[PBE] Cs2NaInF6 (space group Fm-3m): volumetric mass density = 4.613 g/cm3, mean distance to the closest neighbouring atom = 2.370 Å, a = 9.067 Å, average In-site bond length (6 nearest neighbors) = 2.125 Å; vs observed: density = 4.87 g/cm³ (K2NaCrF6 type, X-ray density), a = 8.905 Å (diffraction)
[optB88-vdW] Ti2CS2 (space group I4/mmm, tetragonal), ε_biax = -1% in the (001) plane: volume per atom = 17.6 A^3/atom
[PBE] 2H-LiNbS2 (space group P63/mmc, hexagonal), at a pressure of 2 GPa: volume change = -2.330 %
[SCAN] SrAl2ZrO6 (space group R32, rhombohedral): volume per atom = 10.2 A^3/atom
[PBEsol] AuAg2Bi2 (space group Cmce, orthorhombic), ε_biax = +1.2% in the (100) plane: E_strain = 2.299 meV per atom, mean in-plane normal stress in the tension-positive convention = 1.256 GPa
[PBE] PdSe (space group P42/m): volume per atom = 20.5 A^3/atom; vs observed: PdSe (P42/mbc): volume = 19.50 Å³/atom (153 K, diffraction)
[PBEsol] NbW2MoSe8 (space group Pmm2, orthorhombic), ε_biax = +1.5% in the (010) plane (remark: doubtful: the average over energy may be far from the value at the Fermi level itself, and can even change the other way): mean density of states in a window of roughly ±0.4 eV centred on EF = 0.253 states/eV per atom
[PET-OMat-S (machine-learned potential)] CuRuCoNi (space group F-43m, cubic) (remark: without LO-TO splitting): highest phonon wavenumber at q = 0 (without LO–TO splitting) = 241 cm⁻¹
[PBEsol] MgCrO2 (space group P4/mmm, tetragonal) (remark: not the ground state): enthalpy of formation = -1.79 eV atom⁻¹
[PET-OMat-S+D3(BJ) (machine-learned potential)] BiSb3Te6 (space group R3m, rhombohedral), under uniaxial strain of -3.6% in the [1-100] direction: E_strain = 4.589 meV per atom, uniaxial normal stress (compression negative) = -1.205 GPa
[PW91] MnCo3 (space group P4/mmm, tetragonal): magnetic moment per atom = 2.00 μB/atom; vs observed: Co0.75Mn0.25 (alloy, Fm-3m): saturation moment per atom = 0.5 μB (magnetisation)
[r2SCAN] MoRu2Ir2Al4 (space group P3m1, trigonal): a = 4.086 Å, unit-cell parameter c = 10.49 Å, volumetric mass density = 8.659 g/cm3, mean distance to the closest neighbouring atom = 2.489 Å, shortest Mo nearest-neighbour distance = 2.493 Å, maximum first-shell bond length around molybdenum = 2.670 Å
[PBE] CoNiTe2 (space group P-3m1, trigonal) (remark: without LO-TO splitting): highest phonon wavenumber at q = 0 (without LO–TO splitting) = 206 cm⁻¹
[PET-OMat-S (machine-learned potential)] In3GaTe2Se2 (space group F222, orthorhombic), ε_biax = +1.5% in the (100) plane: volume per atom = 31.3 A^3/atom
[PBEsol] CdHgZn2Se4 (space group P3m1, trigonal): a = 4.135 Å, unit-cell parameter c = 13.73 Å, volumetric mass density = 6.202 g/cm3, mean distance to the closest neighbouring atom = 2.515 Å, shortest Cd nearest-neighbour distance = 2.599 Å, maximum first-shell bond length around cadmium = 2.619 Å
[GW (G0W0 from PBE)] MgTe (space group Fm-3m): theoretical direct gap Eg,dir = 3.070 eV; vs observed: MgTe (zincblende, F-43m): band gap = 3.4 eV (direct, low temperature)